Computed values

HSE06 predicts that scheelite-type lead tungsten oxide has a mean atomic volume of 15.3 A^3/atom. Experiment gives PbWO4 (I41/a) a volume of 14.91 Å³/atom (diffraction).

r2SCANh gives BiSeI (Pnma) a mean atomic volume of 34.9 A^3/atom. As measured, BiSeI (Pnma) has a volume of 32.34 Å³/atom (293 K, diffraction).

HSE06 predicts that cubic V₄GaSe₈ has a mean atomic volume of 21.1 A^3/atom. As measured, V4GaSe8 (F-43m) has a volume of 20.02 Å³/atom (diffraction).

r2SCANh gives monoclinic SmK₃As₂S₈ (C2/c, No. 15) a mean atomic volume of 28.1 A^3/atom. When it is measured, the volume is 27.49 Å³/atom (220 K, diffraction).

PBE+D3 gives rhombohedral Fe₂LuO₄ (R3̄m, No. 166) (remark: D3 may have made this false) a mean atomic volume of 12.1 A^3/atom. In experiments on Fe2LuO4 (R-3m), the volume is 12.34 Å³/atom (diffraction).

r2SCAN+rVV10 gives rhombohedral Sn₄As₃ (R3̄m, No. 166) a mean atomic volume of 24.9 A^3/atom. In the lab, it shows a volume of 24.76 Å³/atom (diffraction).

r2SCAN+rVV10 gives K3Ta2AsSe11 (Cc) a mean atomic volume of 27.6 A^3/atom. Measurements on it find a volume of 27.78 Å³/atom (diffraction).

PBE gives CuAs2O4 (P42/mbc) a mean atomic volume of 16.9 A^3/atom. In experiments on it, the volume is 14.65 Å³/atom (diffraction).

HSEsol predicts that orthorhombic Ga₂EuSe₄ (Fddd, No. 70) has a mean atomic volume of 25.8 A^3/atom. As measured, it has a volume of 26.18 Å³/atom (diffraction).

r2SCAN+rVV10, at 300 K with vibrations gives Rb2CuCl4 (Cmce) a mean atomic volume of 28.4 A^3/atom. Experimentally, Rb2CuCl4 (Cmce) has a volume of 28.70 Å³/atom (diffraction).

PBE+D3 predicts that orthorhombic NbCuCs₂Se₄ (Fddd, No. 70) has a mean atomic volume of 32.8 A^3/atom. As measured, it has a volume of 33.39 Å³/atom (293 K, diffraction).

HSE06 predicts that rock-salt thorium(IV) carbide (Fm3̄m, No. 225) has a mean atomic volume of 19.2 A^3/atom.

revPBE predicts that triclinic Pb₂V₂O₁₁Se₂ (P1̄, No. 2) has a mean atomic volume of 16.0 A^3/atom. When it is measured, the volume is 14.04 Å³/atom (293 K, diffraction).

PBE+D3 gives Dy3Ga5O12 (Ia-3d) a mean atomic volume of 11.7 A^3/atom. In experiments on it, the volume is 11.65 Å³/atom (300 K, diffraction).

HSEsol gives monazite-type samarium(III) phosphate a mean atomic volume of 11.6 A^3/atom. In the lab, it shows a volume of 11.76 Å³/atom (diffraction).

r2SCAN0 predicts that monoclinic manganese thiophosphate (C2/m, No. 12) has a mean atomic volume of 21.8 A^3/atom.